First-principles data

| formula | symmetry | system | theory | result | lab value |
|---|---|---|---|---|---|
| KGdS2 | R-3m | (11-20) surface, 4.0 Å film | HISS | calculated bandgap 4.16 eV | KGdS2 (R-3m): band gap 3.76 eV (doped, band edge in photoluminescence excitation) |
| orthorhombic LiKO(001) surface | Cmce, no. 64 | 6.4 Å film | r²SCAN | ionisation energy 3.90 eV | - |